Task: estimate the PBEsol result for Hf1 Mo2 N4 Zr1 [#25].
Answer: density ρ 10.11 g/cm³, average distance from each atom to its closest neighbor 2.172 Å, a-axis lattice constant 2.980 Å, lattice parameter b 5.530 Å, unit cell dimension c 5.158 Å and average Mo-site bond length (6 nearest neighbors) 2.150 Å

Q: What does LDA give for spinel ZnSc$_2$O$_4$?
A: The density ρ is 4.546 g/cm³, the average distance from each atom to its closest neighbor is 2.018 Å, the a-axis lattice constant is 8.621 Å and the average Sc-site bond length (6 nearest neighbors) is 2.086 Å.

Task: estimate the PBE result for Cd1 S2 Zn1 [#216].
Answer: density ρ 4.354 g/cm³, average distance from each atom to its closest neighbor 2.426 Å and a-axis lattice constant 11.39 Å

Task: estimate the PBEsol result for Ca2 O6 Ti1 Zr1 [#87].
Answer: density ρ 4.375 g/cm³, average distance from each atom to its closest neighbor 2.053 Å, a-axis lattice constant 5.478 Å, unit cell dimension c 7.975 Å and average Ca-site bond length (12 nearest neighbors) 2.785 Å

Task: estimate the PBEsol result for Ge2 O6 Zr1 [#21].
Answer: density ρ 3.170 g/cm³, average distance from each atom to its closest neighbor 1.763 Å, a-axis lattice constant 5.450 Å, lattice parameter b 10.24 Å, unit cell dimension c 6.242 Å and average Zr-site bond length (4 nearest neighbors) 1.943 Å

Q: What does rVV10 give for S2 Sn1 Te2 Zr1 [#187]?
A: The density ρ is 5.399 g/cm³, the average distance from each atom to its closest neighbor is 2.837 Å, the a-axis lattice constant is 3.828 Å, the unit cell dimension c is 12.82 Å and the average Sn-site bond length (6 nearest neighbors) is 2.751 Å.

Task: estimate the rev-vdW-DF2 result for Hg2 Se1 Sn1 Te2 [#156].
Answer: density ρ 8.501 g/cm³, average distance from each atom to its closest neighbor 3.008 Å, a-axis lattice constant 4.311 Å, unit cell dimension c 10.37 Å and average first-shell bond length around the Hg site 3.010 Å

Task: estimate the PBE result for C3 Mo1 Nb1 W1 [#187] (P-6m2 chemical order, 14% hetero-pairs).
Answer: density ρ 10.45 g/cm³, average distance from each atom to its closest neighbor 2.207 Å, a-axis lattice constant 2.960 Å and unit cell dimension c 17.13 Å

Task: estimate the PBE result for Cr4 Cu1 Fe1 S8 [#216] (remark: not the ground state).
Answer: density ρ 3.977 g/cm³, average distance from each atom to its closest neighbor 2.312 Å, a-axis lattice constant 9.917 Å and average Fe-site bond length (4 nearest neighbors) 2.286 Å
Experimentally, it has a = 9.907 Å (diffraction).

Q: What does r2SCAN give for Bi1 Sb1 Se4 [#63]?
A: The density ρ is 5.116 g/cm³, the average distance from each atom to its closest neighbor is 2.530 Å, the a-axis lattice constant is 9.541 Å, the lattice parameter b is 8.828 Å, the unit cell dimension c is 9.968 Å and the average Sb-site bond length (4 nearest neighbors) is 2.500 Å.

Task: estimate the PBEsol result for wurtzite GaP [P63mc].
Answer: density ρ 4.167 g/cm³, average distance from each atom to its closest neighbor 2.351 Å, a-axis lattice constant 3.831 Å, unit cell dimension c 6.315 Å and average Ga-site bond length (4 nearest neighbors) 2.353 Å
As measured, GaP (P63mc) has a = 3.839, c = 6.34 Å (nanostructure, powder X-ray diffraction). As measured, GaP (sphalerite, F-43m) has a density of 4131 kg/m³.

Task: estimate the PBE result for In2BPAs2 [I-4m2].
Answer: density ρ 5.122 g/cm³, average distance from each atom to its closest neighbor 2.389 Å, a-axis lattice constant 3.926 Å, unit cell dimension c 17.72 Å and average B-site bond length (4 nearest neighbors) 2.251 Å

Q: What does PBEsol give for Co1 Ru1 Sn4 [#123]?
A: The density ρ is 8.764 g/cm³, the average distance from each atom to its closest neighbor is 2.673 Å, the a-axis lattice constant is 4.393 Å, the unit cell dimension c is 6.232 Å and the average Ru-site bond length (8 nearest neighbors) is 2.724 Å.

Q: What does PBE give for titanium orthosilicate [#160]?
A: The density ρ is 1.861 g/cm³, the average distance from each atom to its closest neighbor is 1.679 Å, the a-axis lattice constant is 11.18 Å and the unit cell dimension c is 13.86 Å.

Task: estimate the PBEsol result for Y2Ni2SiTe [R3m].
Answer: density ρ 6.482 g/cm³, average distance from each atom to its closest neighbor 2.583 Å, a-axis lattice constant 4.319 Å, unit cell dimension c 21.45 Å and average Ni-site bond length (8 nearest neighbors) 2.658 Å

Q: What does PBEsol give for In1 Pt1 Tl1 [#216]?
A: The density ρ is 12.53 g/cm³, the average distance from each atom to its closest neighbor is 2.808 Å, the a-axis lattice constant is 6.484 Å and the average Tl-site bond length (4 nearest neighbors) is 2.808 Å.

Q: What does PBEsol give for Al1 C1 Nb1 Ti1 [#156]?
A: The density ρ is 5.357 g/cm³, the average distance from each atom to its closest neighbor is 2.307 Å, the a-axis lattice constant is 3.054 Å and the unit cell dimension c is 27.59 Å.

Q: What does PBE give for K2 S4 Zn1 Zr1 [#216]?
A: The density ρ is 1.957 g/cm³, the average distance from each atom to its closest neighbor is 2.831 Å, the a-axis lattice constant is 10.72 Å and the average S-site bond length (2 nearest neighbors) is 2.321 Å.

Task: estimate the r2SCAN result for Pb6SiC5 [Cm].
Answer: density ρ 8.425 g/cm³, average distance from each atom to its closest neighbor 2.074 Å, a-axis lattice constant 15.93 Å, lattice parameter b 3.218 Å, unit cell dimension c 11.19 Å and conventional unit-cell parameter β 113.8 deg

Task: estimate the PBEsol result for Sc4In2SbAs [P4/mmm].
Answer: density ρ 5.967 g/cm³, average distance from each atom to its closest neighbor 2.995 Å, a-axis lattice constant 5.119 Å, unit cell dimension c 6.438 Å and average Sc-site bond length (13 nearest neighbors) 3.192 Å

Task: estimate the PBEsol result for La2Cu2I [P-6m2].
Answer: density ρ 6.766 g/cm³, average distance from each atom to its closest neighbor 2.874 Å, a-axis lattice constant 4.197 Å, unit cell dimension c 8.555 Å and average Cu-site bond length (3 nearest neighbors) 2.423 Å

Task: estimate the PBE+D3(BJ) result for 2H-tin disulfide [#164].
Answer: density ρ 4.495 g/cm³, average distance from each atom to its closest neighbor 2.582 Å, a-axis lattice constant 3.667 Å, unit cell dimension c 5.799 Å and min. NN distance for Sn 2.582 Å
Measurements on SnS2 (P-3m1) find a density of 4.5 g/cm³ (288 to 298 K) and a = 3.65, c = 5.89 Å (CdI2 type).

Task: estimate the PBE result for Cl1 I3 K4 [#221].
Answer: density ρ 2.761 g/cm³, average distance from each atom to its closest neighbor 3.505 Å, a-axis lattice constant 7.010 Å and average K-site bond length (6 nearest neighbors) 3.505 Å

Task: estimate the PBEsol result for Au6 Lu1 Y1 [#166].
Answer: density ρ 15.63 g/cm³, average distance from each atom to its closest neighbor 2.901 Å, a-axis lattice constant 4.769 Å, unit cell dimension c 23.39 Å and average first-shell bond length around the Au site 3.008 Å

Task: estimate the rev-vdW-DF2 result for Ge1 S4 Sn3 [#8].
Answer: density ρ 4.766 g/cm³, average distance from each atom to its closest neighbor 2.560 Å, a-axis lattice constant 5.815 Å, lattice parameter b 5.732 Å, unit cell dimension c 11.65 Å and conventional unit-cell parameter β 90.07 deg

Q: What does PBE give for titanium dioxide [#154]?
A: The density ρ is 2.200 g/cm³, the average distance from each atom to its closest neighbor is 1.819 Å, the a-axis lattice constant is 5.749 Å, the unit cell dimension c is 6.317 Å and the average Ti-site bond length (4 nearest neighbors) is 1.819 Å.
In the lab, TiO2 (rutile, P42/mnm) shows a density of 4.24 g/cm³ (specific gravity of mineral).

Q: What does PBEsol give for cesium strontium fluoride [#221]?
A: The density ρ is 4.336 g/cm³, the average distance from each atom to its closest neighbor is 2.565 Å, the a-axis lattice constant is 4.737 Å and the average Sr-site bond length (6 nearest neighbors) is 2.368 Å.
In experiments on it, a = 4.75 Å.

Q: What does PBEsol give for Ge2 Si1 Zr1 [#156]?
A: The density ρ is 4.444 g/cm³, the average distance from each atom to its closest neighbor is 2.464 Å, the a-axis lattice constant is 4.001 Å, the unit cell dimension c is 14.26 Å and the average Zr-site bond length (4 nearest neighbors) is 2.628 Å.

Q: What does PBEsol give for Hf4TiTa5Si6 [P3]?
A: The density ρ is 11.51 g/cm³, the average distance from each atom to its closest neighbor is 2.626 Å, the a-axis lattice constant is 7.634 Å, the unit cell dimension c is 5.247 Å and the average Ti-site bond length (8 nearest neighbors) is 2.658 Å.

Task: estimate the PBE result for B1 lanthanum monotelluride.
Answer: density ρ 6.493 g/cm³, average distance from each atom to its closest neighbor 3.242 Å, a-axis lattice constant 6.484 Å and average Te-site bond length (6 nearest neighbors) 3.242 Å
Experiment gives it a density of 6.68 g/cm³ (cubic, theoretical density) and a = 6.445 Å (X-ray diffraction).

Task: estimate the r²SCAN+rVV10 result for As2 B1 Ga1 [#187].
Answer: density ρ 4.201 g/cm³, average distance from each atom to its closest neighbor 2.168 Å, a-axis lattice constant 3.756 Å, unit cell dimension c 7.456 Å and average As-site bond length (3 nearest neighbors) 2.168 Å

Task: estimate the PBEsol result for zinc-blende CdS [F-43m].
Answer: density ρ 4.831 g/cm³, average distance from each atom to its closest neighbor 2.526 Å, a-axis lattice constant 5.835 Å and average S-site bond length (4 nearest neighbors) 2.526 Å
Experiment gives it a density of 4.82 g/cm³ (cubic) and a = 5.81 Å (cubic).